Computed values

compound	space group	case	expt.	method	remark	result
cubic AuSn	Pm3̄m	-	-	DFT (LDA)	doubtful: it includes the strain energy of another functional's geometry	relative energy vs. the P4/mmm polymorph -1.94 meV atom⁻¹
NbRu4Al3	I4/mmm	-	-	DFT-PBEsol	-	K_0 232 GPa
tetragonal GaLaO₄Sr	I4mm	-	GaLaO4Sr (tetragonal, I4/mmm): electronic permittivity = 4.54 (along a, infrared reflectance); GaLaO4Sr (alloy, I4/mmm): refractive index = 2.053 (along c, ellipsometry at 488 nm)	DFT-PBEsol	-	lowest zone-center optical phonon frequency (negative if imaginary) 91.48 cm-1; ε_∞ (isotropic average) 4.610; mean long-wavelength refractive index 2.147; optical anisotropy Δn (n_e − n_o) 0.044
tetragonal Ge₂MnNiSr	I4̄m2	-	-	DFT (LDA)	-	calculated electronic band gap 0.0 eV
tetragonal AlCoCu	I4mm	-	-	PET-OMat-S (machine-learned potential)	without LO-TO splitting	highest phonon wavenumber at q = 0 (without LO–TO splitting) 312 cm-1
tetragonal Al₈Fe₄Hf	I4/mmm	under 5 GPa	-	PBEsol+DMFT	-	calculated electronic band gap 0.0 eV
hexagonal Al₃Fe₂Hf₃Rh	P6̄2m	-	-	MACE-MPA-0 (machine-learned potential)	without LO-TO splitting	highest phonon wavenumber at q = 0 (without LO–TO splitting) 289 cm-1
PuPd2Si2	I4/mmm	-	-	DFT-HSE06	-	mean density of states in a window of roughly ±0.4 eV centred on E_F 0.506 states/eV per atom
orthorhombic As₂Mo₂P	Amm2	-	-	DFT-r2SCAN	-	D_calc 7.294 g/cm³; mean distance to the closest neighbouring atom 2.457 Å
tetragonal BaCaO₆Ti₂	P4mm	-	-	DFT-PBEsol	-	heat of formation -3.2 eV/atom
Zr2GeSb3	P-4m2	-	-	DFT-HSE06	doubtful: it includes the strain energy of another functional's geometry	heat of formation -0.7 eV/atom
tetragonal FePt₂Ti	I4/mmm	-	-	WC	-	net magnetization 0.6 μB per atom
orthorhombic MnPt₄Zn₃	Pmmm	-	-	DFT (LDA)	-	net magnetization 0.6 μB per atom
tetragonal Al₅Co₄W	P4/mmm	-	-	PBEsol+DMFT	-	calculated electronic band gap 0.0 eV
orthorhombic RuSe₃Sr	Pnma	-	-	DFT-PBEsol	-	D_calc 6.597 g/cm³; mean distance to the closest neighbouring atom 2.603 Å; cell parameter a 6.939 Å; b lattice parameter 9.923 Å; c-axis length 6.224 Å; avg. NN distance at the Se site (2 neighbors) 2.527 Å
rhombohedral Sb₂Te₃	R3̄m	sheared by +1.2% between the [112̄0] and [11̄00] axes	-	GW (G0W0@HSE06)	-	calculated smallest direct gap 0.368 eV
orthorhombic Ca₂CuFeO₄	Cmmm	-	-	TPSS	-	mean density of states in a window of roughly ±0.2 eV centred on E_F 0.257 states/eV per atom; near-E_F spin polarization -35.25 %; largest on-site spin moment 2.859 Bohr magnetons
orthorhombic As₃Ga₄InSb₂	Imm2	-	-	DFT-PBEsol	-	calculated electronic band gap 0.0 eV
rock-salt GaN	Fm-3m	+1.5% biaxial strain in the (110) plane, other dimensions held	-	DFT-r2SCAN	-	energy relative to the unstrained structure 7.855 meV atom⁻¹; average in-plane stress (tensile positive) 8.652 GPa
hexagonal InSc₂Te	P6₃/mmc	-	-	DFT-r2SCAN	-	heat of formation -0.8 eV/atom
tetragonal Li₄O₅U	I4/m	biaxial ε_∥ = +0.75%, (001) plane	-	DFT-r2SCAN	-	V/N 10 Å3/atom
Cu2ZnSnS3Se	Cc	+3% biaxial strain in the (001) plane	-	DFT-r2SCAN	-	longest Se bond length in the first coordination shell 2.593 Å; out-of-plane strain ε_⊥ for the (001) orientation -2.564 %
trigonal AlBNP	P3m1	-	-	RPA@r²SCAN	-	heat of formation -0.4 eV/atom
alpha-PbO2-type H₂Mg	-	-1.6% [010] uniaxial strain	-	r²SCAN+D4	-	electron band mass 0.53 m0
triclinic C₂₈H₁₄Cl₂N₄	P1̄	biaxial ε_∥ = +0.75%, (001) plane	unstrained C28H14Cl2N4 (P-1): volume = 11.19 Å³/atom (274 K, diffraction)	rev-vdW-DF2	-	V/N 11 Å3/atom
KRhS2	R3m	-	-	DFT-HSE06	-	heat of formation -1.0 eV/atom
monoclinic In₂MgSe₂Te₂	C2	biaxial ε_∥ = -3.6%, (001) plane	-	DFT (LDA)	-	electron band mass 0.12 m0
Sr2ZrIrO6	C2/m	at 4 GPa	-	DFT-r2SCAN	-	net magnetization 0.1 μB per atom
Cs4Ag2PAs	Amm2	+1.6% biaxial strain in the (100) plane	-	DFT-r2SCAN	-	V/N 37 Å3/atom
Co4N	Pm-3m	at 4 GPa	-	DFT-r2SCAN	-	V/N 10 Å3/atom
trigonal AuCo₂Cu₂In	P3m1	under 8 GPa	-	r²SCAN-L	-	net magnetization 0.4 μB per atom
MnFeCoNi5	Amm2	-	-	MACE-MPA-0 (machine-learned potential)	-	polycrystalline shear modulus in the Voigt-Reuss-Hill approximation 98.19 GPa; Hill-averaged Young's modulus 251.6 GPa; ν_VRH 0.281; longitudinal wave velocity of the polycrystalline aggregate 6.161 km s⁻¹; polycrystalline shear wave velocity 3.398 km s⁻¹; Debye temperature from elastic wave velocities 502.3 K